Computed values

When Sn4InSb3Se10 (space group Pm) is calculated with PET-OMat-S (machine-learned potential), the E_f is -0.34 eV per atom.
We ran PBE on a (010)-oriented monoclinic ZrO2 surface (5.2 Å thick film) and found that its E_surf is 2.14 J m-2. Experimentally, ZrO2 (monoclinic, P21/c) has a mean surface energy of 2.9 J/m² (surface enthalpy, hydrated surface, averaged over facets, calorimetry on nanoparticles).
When the (110) surface of stishovite (SiO2) (space group P42/mnm) (8.9 Å film) is calculated with HSE06@PBE, the calculated minimum direct band gap is 5.584 eV. In experiments on bulk SiO2 (P42/mnm), the optical gap is 8.75 eV (single crystal, 290 K, optical absorption threshold).
We ran PBEsol on a (11-20)-oriented O3 Zn1 Zr1 surface (space group R3c) (7.9 Å thick film) and found that its calculated VBM–CBM gap is 3.20 eV.
We ran r2SCAN on Al1 Ge1 H1 Pb1 (space group P3m1) (remark: doubtful: two programs disagree under PBEsol) and found that its c is 5.074 Å.
We ran PBE+D3(BJ) on a nanosheet of Cu1 O2 Sn1 (space group P4mm) (2 layers thick) and found that its average nearest-neighbor distance is 2.027 Å, its thickness between the outermost atoms is 5.873 Å and its average layer spacing d_avg is 4.326 Å.
When V2CP MAX phase (space group P63/mmc) is calculated with PET-OMat-S (machine-learned potential), the mean atomic volume is 11.2 Å³/atom.
When WZ InAs is calculated with PBEsol, the unit-cell parameter a is 4.295 Å, the c is 7.058 Å, the volumetric mass density is 5.587 g/cm³, the average nearest-neighbor distance is 2.634 Å and the closest atom–atom distance is 2.634 Å. In the lab, InAs (P63mc) shows a = 4.274 Å (wurtzite). In the lab, InAs (zinc-blende, F-43m) shows a density of 5.668 g/cm³ (X-ray density from lattice constant).
When the (010) surface of Ga2AlPAs2 (space group Imm2) (8.0 Å film) is calculated with HSE06@PBE, the calculated minimum direct band gap is 2.197 eV.
When rokühnite (H4FeO2Cl2) is calculated with HSE06, the highest spin magnetic moment among all atomic sites is 3.678 μB.
We ran r2SCAN on Ba2 Ca1 O12 Sr1 Zr4 (space group I4/mmm) and found that its calculated VBM–CBM gap is 3.79 eV.
We ran WC on Te at the I position in I1 K1 (space group Immm) (25% Te doping, -2.25% biaxial strain in the (110) plane) and found that its calculated maximum gap around the Fermi energy is 2.954 eV and its calculated ε(lowest unoccupied) − ε(highest occupied) is 0.000 eV. Experimentally, undoped I1 K1 (Fm-3m) has a band gap of 6.34 eV.
We ran BLYP on a (010)-oriented Ge1 O4 Ti1 surface (space group Cmmm) (6.5 Å thick film) and found that its ionization potential (IP) is 7.50 eV.
We ran PBE+D3(BJ) on a nanosheet of Mo1 S2 Se2 W1 (space group Pm) (2 layers thick) and found that its average nearest-neighbor distance is 2.446 Å, its thickness between the outermost atoms is 9.487 Å and its average layer spacing d_avg is 6.236 Å.
When a neutral Sn antisite on the Ge site in ordered Ge0.5Sn0.5O2 (space group Pmn2_1) (24-atom supercell, referenced to the pure elements) is calculated with PBE (remark: doubtful: it includes the strain energy of another functional's geometry), the energy of formation is 0.21 eV.
We ran PBEsol on AuAg (space group R-3m) (remark: doubtful: it includes the strain energy of another functional's geometry) and found that its E_f is -0.01 eV per atom. Experiment gives Ag0.5Au0.5 (alloy, Fm-3m) a formation enthalpy of -0.95 kcal/mol (solid solution).
When Zn at the Ag position (site 2 of 2) in ε-Ag3Sn (space group Pmmn) (site fraction 1/24) is calculated with WC, the density of electronic states g(E) within roughly 0.4 eV on either side of the Fermi level is 0.283 states/eV per atom.
We ran r²SCAN+D3(BJ) on a sheet of In6TeSe2S3 (space group Cm) (2 layers) (remark: doubtful) and found that its E_vac − E_CBM is 4.79 eV.
We ran PBE+D3(BJ) on a nanosheet of I3 La1 (space group R-3) (2 layers thick) and found that its calculated minimum direct band gap is 3.109 eV.
We ran PBE on Hf at the Ta position (site 2 of 2) in ordered Ta0.8Nb0.2C (space group R-3m) (Hf doping level: 8.33%) and found that its density of electronic states g(E) within roughly 0.4 eV on either side of the Fermi level is 0.314 states/eV per atom.
When a (010)-oriented Co1 Mo1 Ti1 surface (space group Ima2) (11.7 Å thick film) is calculated with PBEsol, the calculated VBM–CBM gap is 0.00 eV.
We ran PBEsol on a (11-20)-oriented Ga2 N1 P1 surface (space group R3m) (7.0 Å thick film) and found that its E_vac − E_CBM is 4.31 eV.
We ran HSE06 on a (11-20)-oriented ilmenite NaBiO3 surface (8.4 Å thick film) and found that its calculated minimum direct band gap is 2.418 eV.
We ran r2SCAN on a (010)-oriented ordered Ge0.5Si0.5O2 surface (space group Cmmm) (15.3 Å thick film) and found that its E_vac − E_CBM is 4.92 eV.
When a neutral Ge vacancy (site 5 of 5) in Ge5SiN8 (space group Pm) (28-atom cell) is calculated with PBE+D3(BJ), the calculated maximum gap around the Fermi energy is 1.742 eV and the calculated ε(lowest unoccupied) − ε(highest occupied) is 0.000 eV.
We ran PBEsol on Sb at the Si position (next to 2 As and 2 P) in As3 Be2 P1 Si2 (space group Pm) (site fraction 1/8) and found that its energy of substitution is 1.18 eV.
When N1 Nb1 Ta1 (space group P4/nmm) is calculated with PET-MAD-S 1.6 (machine-learned potential), the shear modulus (VRH average) is 117.8 GPa, the polycrystalline Young's modulus (Hill) is 304.3 GPa, the elastic stiffness c11 is 413.4 GPa, the elastic stiffness c12 is 212.3 GPa, the elastic stiffness c13 is 152.1 GPa and the elastic stiffness c33 is 356.2 GPa.
When Al2 P3 Sc1 (space group P-6m2) is calculated with PBE, the unit-cell parameter a is 3.625 Å, the c is 9.041 Å, the volumetric mass density is 3.095 g/cm³, the average nearest-neighbor distance is 2.548 Å and the closest atom–atom distance is 2.514 Å.
We ran PBEsol on C at the N position in Cl2 Li5 N1 (space group R-3m) (site fraction 1/4) and found that its highest spin magnetic moment among all atomic sites is 0.320 μB.
When a (001)-oriented In surface (space group I4/mmm) (15.7 Å thick film) is calculated with r²SCAN+D3(BJ) (remark: doubtful: it includes the strain energy of another functional's geometry), the E_surf is 0.56 J m-2. In the lab, In (I4/mmm) shows a mean surface energy of 0.63 J/m² (generally measured just below melting point).
We ran r2SCAN on O at the F position (2-fold site) in As3 F3 Y4 (space group P2/m) (O doping level: 8.33%) and found that its calculated maximum gap around the Fermi energy is 0.398 eV and its calculated ε(lowest unoccupied) − ε(highest occupied) is 0.000 eV.
When Al1 As8 Ga4 In3 (space group P3m1) is calculated with PET-MAD-S 1.6 (machine-learned potential), the bulk modulus is 60 GPa.